Calculated properties

Crystal; Space group; System; Method; Remark; Result; observed
HgGeSb2; No. 122; (1 1 0)-oriented surface, thickness t = 9.0 Å; HSE; -; computed smallest direct gap 0.738 eV; -
Cs2Cd2SPo2; C2/m; -; GGA-PBEsol; -; effective mass of electrons 0.14 mₑ; -
Sb3AsS6; -; neutral As vacancy in a sheet, 40-atom cell; HISS; doubtful; net spin magnetization integrated over the cell 1 μB; -
MgPt2Al; No. 123; (1 1 0)-oriented surface, thickness t = 10.2 Å; r²SCAN; -; electronic DOS in a window of about ±0.2 eV centered on the Fermi energy 0.368 states/eV per atom; -
Mo6PtGa; No. 200; -; WC; doubtful: the average over energy may be far from the value at the Fermi level itself, and can even change the other way; electronic DOS in a window of about ±0.4 eV centered on the Fermi energy 0.702 states/eV per atom; -
Au3In3Sn2; No. 25; (1 1 0)-oriented surface, thickness t = 9.5 Å; GGA-PBEsol; -; "mean nearest-neighbor separation 2.939 angstrom; film thickness t from the outermost nuclear positions 7.823 angstrom; minimum interatomic distance 2.769 angstrom"; -
TaPt2Si3; -; film, in (010) orientation,, thickness ≈ 9 Å, indices referred to the ordered cell, V substituted for the outermost Ta; GGA-PBEsol; -; workfunction 4.21 eV; -
W2SnTe2S2Se2; -; 2D form; LDA; -; electronic DOS in a window of about ±0.4 eV centered on the Fermi energy 0.337 states/eV per atom; -
MgSc2Pt2; P4/mbm; -; GGA-PBEsol; doubtful; electronic DOS in a window of about ±0.2 eV centered on the Fermi energy 0.838 states/eV per atom; -
La2OSe2; No. 72; substitutional antimony on the selenium site, 1 of 12 replaced; HSE; -; "computed widest gap in the density of states around EF 0.849 eV; computed E_gap (HOMO-LUMO) 0.849 eV; net spin magnetization integrated over the cell 1 μB; largest single-site spin moment (m_max) 0.402 μB"; -
TlIO4; No. 88; -; GGA-PBEsol; -; volume per atom 18.0 A^3/atom; -
MnPdP; No. 129; (1 0 0)-oriented surface, thickness t = 3.6 Å; HSE12s; doubtful; workfunction 4.09 eV; -
orthorhombic FeSi2; -; substitutional iridium on the iron site (site 1 of 2), 1 of 8 replaced; AM05; doubtful: it includes the strain energy of another functional's geometry; substitution energy E_sub 0.47 eV; -
ordered Mg0.25Zn0.75O; No. 139; neutral vacant magnesium site, 40-atom host supercell, chemical potentials taken from the elemental phases; GGA-PBEsol; -; formation enthalpy 6.82 eV; -
MgHfTi2C; No. 123; neutral vacant hafnium site, 30-atom simulation cell; r²SCAN; -; "average outward breathing displacement of the defect's nearest neighbours 0.038 angstrom; maximum host-atom displacement 0.120 angstrom"; -
Pd3Pt5Si2Ge6; No. 6; neutral vacant platinum site (next to 4 Ge, 2 Pd, 2 Pt and 2 Si), 32-atom host supercell, chemical potentials taken from the elemental phases; r²SCAN; -; formation enthalpy 1.40 eV; -
K3Ba6BiSb2O3; No. 12; -; r²SCAN; -; E_form -1.72 eV atom⁻¹; -
LaSnSe; No. 139; -; r²SCAN+SOC; doubtful: it includes the strain energy of another functional's geometry; E_form -1.54 eV atom⁻¹; -
GaAl2C; No. 194; substitutional silicon on the gallium site, 12.5% Si doping; GGA-PBEsol; -; electronic DOS in a window of about ±0.4 eV centered on the Fermi energy 0.245 states/eV per atom; -
Zr4InGe; P4/mcc; neutral In-on-Zr antisite, 24-atom cell; TM; -; electronic DOS in a window of about ±0.4 eV centered on the Fermi energy 0.814 states/eV per atom; -
IrCo; No. 187; (11-20)-oriented surface, thickness t = 4.0 Å; GGA-PBEsol; -; workfunction 4.74 eV; -
Pt3Sn; No. 194; -; GGA-PBEsol; -; volume per atom 16.1 A^3/atom; Pt3Sn (Pm-3m): volume = 16.00 Å³/atom (diffraction)
GaP; No. 166; (0001)-oriented surface, thickness t = 6.4 Å; PBEsol+D3; -; VBM depth below vacuum 4.78 eV; GaP (F-43m): ionisation energy = 5.86 eV
TiPSe; Immm; -; GGA-PBEsol; -; E_form -1.06 eV atom⁻¹; -
beta-BiI; C2/m; neutral I vacancy (site 1 of 2), 24-atom cell; HSEsol; doubtful; "computed widest gap in the density of states around EF 0.609 eV; computed E_gap (HOMO-LUMO) 0.609 eV"; undoped BiI (C2/m): band gap = 0.09 eV (ARPES)
Pd3Ni3In14; No. 160; substitutional lead on the indium site (next to 4 In and 3 Ni), 1 of 28 replaced; r²SCAN; doubtful: the k-mesh, or the interpolation on it, may be too coarse; electronic DOS in a window of about ±0.4 eV centered on the Fermi energy 0.234 states/eV per atom; -
Mg2Au4CuSn; R-3m; (10-10) surface, 6.6 Å film; GGA-PBEsol; -; workfunction 4.27 eV; -
CuZn3Ga; Cmcm; (100) surface, 8.6 Å film; r²SCAN; -; surface energy 0.90 J/m^2; -
Ta3Te4; No. 176; (0001)-oriented surface, thickness t = 7.1 Å; r²SCAN; -; electronic DOS in a window of about ±0.2 eV centered on the Fermi energy 0.517 states/eV per atom; -
ordered Zn0.25Cd0.25Hg0.5S0.75Se0.25; No. 6; -; GGA-PBEsol; -; E_form -0.43 eV atom⁻¹; -
ZrTeS4; -; substitutional niobium on the tellurium site in a sheet, 1 of 6 replaced; HSEsol; -; "net spin magnetization integrated over the cell 1 μB; largest single-site spin moment (m_max) 0.651 μB"; -
ordered In0.75Ga0.25As0.5Sb0.5; No. 25; -; HSE; -; computed E_gap (HOMO-LUMO) 0.060 eV; -